compound; space group; method; remark; result; experiment
PdHgCs2Cl6; P4/mmm; r²SCAN+rVV10; -; volume 27.2 Å^3/atom; PdHgCs2Cl6 (I4/mmm): volume 30.03 Å³/atom (diffraction)
CsNbN2; I-42d; the RPA on formation and cohesion (on PBE's orbitals); -; "random-phase-approximation (RPA) formation energy -0.79 eV/atom; E_coh (RPA) 5.07 eV/atom"; -
RuReVGe; F-43m; r2SCAN meta-GGA; -; volume 13.6 Å^3/atom; -
BiLi5S4; R-3m; r²SCAN+D4; -; volume 18.3 Å^3/atom; -
AuCsTeS2; C2/c; r2SCAN meta-GGA; -; high-frequency dielectric constant ε_∞ (r2SCAN) 5.62; -
Gd2Ru6Zn11; R-3m; r2SCAN meta-GGA; -; "modulus of rigidity 53 GPa; Young's modulus E 137 GPa"; -
Ni4CoSr; Cmmm; r2SCAN meta-GGA; -; "D_calc 7.34 g/cc; energy relative to the most stable decomposition products 85 meV/atom; energy of cohesion 4.13 eV/atom; density of states at the Fermi level 0.73 per eV per atom"; -
lutetium oxybromide (LuOBr); Pmmn; r²SCAN+rVV10; -; "D_calc 6.69 g/cc; energy relative to the most stable decomposition products 38 meV/atom; energy of cohesion 6.11 eV/atom"; -
rock salt vanadium nitride; -; r2SCAN meta-GGA; -; "D_calc 6.05 g/cc; energy relative to the most stable decomposition products 132 meV/atom; energy of cohesion 5.95 eV/atom; density of states at the Fermi level 0.80 per eV per atom"; density 6.11 g/cm³ (cubic), cohesive energy 6.395 eV per atom (NaCl type)
AgCsCl2; Cmcm; rev-vdW-DF2; -; "D_calc 4.41 g/cc; energy relative to the most stable decomposition products -8 meV/atom"; -
Ga2RuNi; Fm-3m; r2SCAN meta-GGA; -; "D_calc 9.73 g/cc; energy of cohesion 4.50 eV/atom; density of states at the Fermi level 0.44 per eV per atom"; -
Hf2LiN; P6_3/mmc; r2SCAN meta-GGA; -; "D_calc 9.12 g/cc; energy relative to the most stable decomposition products 227 meV/atom; energy of cohesion 5.56 eV/atom; density of states at the Fermi level 0.23 per eV per atom"; -
Cu2LaKAs2; C2/m; r2SCAN meta-GGA; -; computed direct band gap 0.28 eV; -
VNb4Rb5O15; P1; r²SCAN+rVV10; -; volume 15.2 Å^3/atom; -
Bi2KCl7; Cmmm; r²SCAN+rVV10; -; volume 31.4 Å^3/atom; -
Cr2VC2; Cmcm; DFT (PBE); -; heat of formation -0.20 eV/atom; -
Cs3PO3S; P21/m; G0W0 with the Bethe-Salpeter equation (from r²SCAN); -; "G0W0-BSE energy of the first direct exciton 4.77 eV; computed exciton binding energy E_b accounted for in the optical band gap 0.81 eV"; -
MoVFeO7; Cc; r²SCAN+U; -; volume 19.1 Å^3/atom; MoVFeO7 (P-1): volume 14.30 Å³/atom (153 K, diffraction)
LaF4; P-6; HSE06 hybrid DFT; -; computed band gap 5.41 eV; -
Mn3Se2S4; P3m1; r²SCAN+rVV10; the magnetic order is undecided; total magnetic moment per atom 1.00 μB/atom; -
GaCuTa; Cmcm; DFT (PBE); -; total magnetic moment per atom 0.00 μB/atom; -
NiAs-type manganese selenide; -; a study of an altermagnet's splitting in HSE06 (with r²SCAN+rVV10's k-mesh correction); from a coarse k-mesh; mean altermagnetic spin-splitting energy calculated with the HSE06 hybrid functional 0.305 eV; -
LaPd2B2C; I4/mmm; r2SCAN meta-GGA; -; total magnetic moment per atom 0.00 μB/atom; -
cesium titanium trichloride (CsTiCl3); Cmcm; r²SCAN+rVV10; -; heat of formation -2.15 eV/atom; CsTiCl3 (P63/mmc): formation enthalpy -245.7 kcal/mol
AlB2-type thorium disilicide; -; r2SCAN meta-GGA; -; "modulus of rigidity 51 GPa; Young's modulus E 133 GPa"; -
RuNa2SbO6; R-3; r2SCAN meta-GGA; -; "D_calc 4.81 g/cc; energy relative to the most stable decomposition products 1 meV/atom; energy of cohesion 4.39 eV/atom"; -
Re2Se3S; P-1; an optimally tuned hybrid with spin-orbit coupling; -; computed band gap 1.45 eV; -
Sc2Te; P-3m1; DFT (PBE); -; total magnetic moment per atom 0.35 μB/atom; -
Li2SiS3; Cc; r²SCAN+rVV10; -; "D_calc 1.99 g/cc; energy of cohesion 4.09 eV/atom"; Li2SiS3 (equilibrium orthorhombic, Cmc21): density 1.97 g/cm³ (calculated from lattice parameters)
Os4MnTaTi2; I4/mmm; r2SCAN meta-GGA; -; "maximum atomic magnetic moment μ_max 3.57 μB; saturation magnetic polarisation J_s 0.37 T; abs((N_↑ − N_↓)/(N_↑ + N_↓)) at E_F 39 %; energy by which FM order is favored over the best competing order 118 meV per magnetic atom"; -
IrLaP; I4_1md; DFT (PBE); -; volume 20.8 Å^3/atom; -
LaOSe; I4_1/acd; r²SCAN+rVV10; -; heat of formation -2.87 eV/atom; -